Calculated properties

With DFT-r2SCAN, we obtain for hexagonal lithium peroxide (space group #194) a mean atomic volume of 8.0 Å3/atom. Experiment gives it a volume of 8.37 Å³/atom (diffraction).
With DFT-PBE, we obtain for C15 CaAl2 a mean atomic volume of 21.4 Å3/atom. Measurements on it find a volume of 21.49 Å³/atom (diffraction).
Calculations on Cs2Sn2O3 (space group Pnma) with DFT-r2SCAN yield a mean atomic volume of 27.8 Å3/atom. Measurements on it find a volume of 26.63 Å³/atom (diffraction).
With DFT-r2SCAN, we obtain for LaNiAl2 (space group Cmcm) a mean atomic volume of 19.8 Å3/atom.
Calculations on KCoS2 (space group #129) with DFT-PBE yield a mean atomic volume of 22.5 Å3/atom.
Calculations on Li2BaSnS4 (space group #121) with r2SCAN+rVV10 yield a mean atomic volume of 23.6 Å3/atom.
Calculations on YAl(BO3)2 (space group #148) with DFT (LDA) yield a mean atomic volume of 9.4 Å3/atom.
Calculations on B2 TaRu (space group #221) with DFT-PBE yield a mean atomic volume of 16.0 Å3/atom. In experiments on it, the volume is 16.19 Å³/atom (diffraction).
With r2SCAN+rVV10, we obtain for TlLaTe2 (space group R-3m) a mean atomic volume of 37.5 Å3/atom.
With DFT-PBE, we obtain for BaAlSi (space group P63/mmc) a mean atomic volume of 27.8 Å3/atom.
Calculations on LaCuBi2 (space group P4/nmm) with DFT-r2SCAN yield a mean atomic volume of 26.9 Å3/atom.
With r2SCAN+rVV10, we obtain for Zn2InNbO6 (space group #146) a mean atomic volume of 11.3 Å3/atom.